Computed values

In the lab, CuCl (F-43m) shows a band gap of 3.4 eV (4 K). Calculations on CuCl in Fm-3m with HSE06 hybrid DFT yield a calculated VBM–CBM gap of 2.3 eV.
In experiments on NaVO3 (C2/c), the band gap is 3.1 eV (powder, 295 K, diffuse reflectance). Calculations on β-NaVO3 in Pnma with HSE06 hybrid DFT yield a calculated VBM–CBM gap of 4.7 eV.